Calculated properties

Calculations on the point defect Vac(P)^{0} (site 6 of 6) in AlIn3NP3 [Cm] (48-atom cell) with optPBE-vdW yield a computed energy of the lowest unoccupied state relative to the highest occupied state of 0.000 eV. Calculations on the point defect Ru(Nb) in t-NbLaO4 (1 in 8) with DD-RSH-CAM (remark: doubtful) yield a computed largest gap near EF of 3.506 eV. Measurements on NbLaO4 (C2/c) find an optical gap of 4.35 eV (from a fit that allows for excitons, at an unstated temperature, by diffuse reflectance, on a powder). With PET-OMat-S (machine-learned potential), we obtain for Li2Na2KRb3Te4 [Fmm2] a bulk modulus B of 17 GPa. With r²SCAN+SOC, we obtain for the point defect Sc(Y) (next to 1 Ni and 6 Pt) in NiPt2Y3 [P21/m] (1 in 12) a DOS within ~0.4 eV of EF of 0.619 states/eV per atom. With GAM, we obtain for the point defect Vac(P)^{0} in Fr2GeP2 [Ibam] (30-atom cell) a computed energy of the lowest unoccupied state relative to the highest occupied state of 0.312 eV. With OFR2, we obtain for Ge3Si5 [I-42m] (remark: doubtful: it includes the strain energy of another functional's geometry) an E_form of 0.01 eV atom⁻¹. With DFT (PBEsol), we obtain for a neutral Ca vacancy in CaCr2HfO6 [R3] (40-atom cell, from the pure elements) (remark: doubtful) a ΔEf of 6.13 eV. Calculations on the (110) Mo3WTa2N4 surface [P4mm] (6.4 Å film) with MACE-MPA-0 (machine-learned potential) yield a surface energy γ of 1.91 J/m2. With r2SCAN meta-GGA, we obtain for the point defect Na(Mg) in HgMg3S4 [P-43m] (1 in 12) a substitution energy of 2.78 eV. With SevenNet-l3i5 (machine-learned potential), we obtain for ZrO2 [Pbcn] a bulk modulus B of 140 GPa. When ZrO2 (P21/c) is measured, the bulk modulus is 187 GPa (single crystal, average of single-crystal elastic constants from Brillouin scattering). Calculations on the (010) AlIn4P2Sb3 surface [Imm2] (6.6 Å film) with HSE06 hybrid DFT yield an average distance from each atom to its closest neighbor of 2.649 angstrom, a vertical distance between the film's topmost and bottommost nuclei of 5.200 angstrom and a minimum nearest-neighbour distance of 2.459 angstrom. Calculations on the (100) MoCs2OCl5 surface [I4mm] (14.3 Å film) with DFT (PBEsol) yield a maximum spin magnetic moment on a single atom of 0.443 μB. Calculations on the point defect Hf(Ta) in Ta2TiGe3Si3 [C2] (25% Hf) with optB88-vdW yield a DOS within ~0.4 eV of EF of 0.294 states/eV per atom. Calculations on the (100) surface of Ba2TiSe4 [I4/mmm] (12.3 Å film) with r²SCAN+SOC (remark: doubtful: the cell's symmetry or starting geometry may have kept it from a lower structure) yield an E_vac − E_CBM of 4.27 eV. With r2SCAN meta-GGA, we obtain for Ca2KRbSb2 [P4mm] a lattice parameter a of 5.369 angstrom and a unit-cell parameter c of 8.392 angstrom. With WC, we obtain for the point defect Zr(Co) in Co [Fm-3m] (1 in 27) (remark: doubtful) a net magnetic moment of the simulation cell (spin only) of 38.11 μB. Calculations on the (10-10) Mg2BaLi2Si2 surface [R-3m] (5.2 Å film) with HSE06 hybrid DFT yield a computed bandgap of 0.00 eV. With rSCAN, we obtain for Hf8C3As2N3 [P-3m1] (remark: doubtful: it includes the strain energy of another functional's geometry) an E_form of -1.45 eV atom⁻¹. Calculations on the (11-20) GaZnAg2Ca4 surface [R-3m] (5.1 Å film) with r2SCAN meta-GGA yield a surface energy γ of 0.68 J/m2. With r2SCAN meta-GGA, we obtain for Mg3Y3Au2Cu [P31m] a lattice parameter a of 7.598 angstrom and a unit-cell parameter c of 3.997 angstrom. With DFT (PBEsol), we obtain for the (10-10) surface of Nb4W3Mo2 [P-3m1] (11.7 Å film) (remark: doubtful) a DOS within ~0.2 eV of EF of 0.777 states/eV per atom. Calculations on Sr2ZnNP [P21/m] with mBEEF yield an E_form of -0.92 eV atom⁻¹. With MACE-MPA-0 (machine-learned potential), we obtain for Sn4In4Au3Ag [P-43m] a bulk modulus B of 58 GPa. Calculations on the (11-20) AlInSc surface [P-6m2] (11.6 Å film) with N12 yield a surface energy γ of 1.14 J/m2. Calculations on the (100) surface of BaAuZn2Si [I4mm] (4.4 Å film) with HSE06 hybrid DFT yield an electron work function of 2.93 eV. With r²SCAN+rVV10, we obtain for the (010) surface of Zr2CoSi2 [C2/m] (7.7 Å film) an electron work function of 4.27 eV. Calculations on InBa2O4 [I4/mmm] with SG4 yield a DOS within ~0.2 eV of EF of 1.196 states/eV per atom. With r2SCAN meta-GGA, we obtain for the point defect Sb(Ge) in PtPd3Ge2 [C2/c] (1 in 8) a DOS within ~0.4 eV of EF of 0.269 states/eV per atom. With DFT (PBEsol), we obtain for the (001) VAl2O5 surface [Cmcm] (4.8 Å film) a magnetic moment per atom of 0.12 μB per atom. Calculations on BiSn2Au [R3m] with MACE-MPA-0 (machine-learned potential) yield an arithmetic mean of the Voigt and Reuss shear moduli of 9.60 GPa, an E_VRH of 27.09 GPa, a stiffness matrix element C11 of 59.93 GPa, a stiffness matrix element C12 of 44.83 GPa, a stiffness matrix element C13 of 46.13 GPa and a stiffness matrix element C33 of 58.88 GPa. With r²SCAN+rVV10, we obtain for the point defect Cd(Bi) in tetradymite-type Bi2Te2Se [R-3m] (1 in 14) (remark: doubtful: it includes the strain energy of another functional's geometry) a substitution energy of 0.43 eV. Calculations on the point defect Hf(Y) in Ag6YMg [C2/m] (1 in 4) with r2SCAN meta-GGA yield a DOS within ~0.4 eV of EF of 0.349 states/eV per atom.